DFT results

Experimentally, HfO2 (P21/c) has a volume of 11.53 Å³/atom (diffraction). Within HSE06, t-HfO2 is found to have an average volume per atom of 11 Å^3/atom.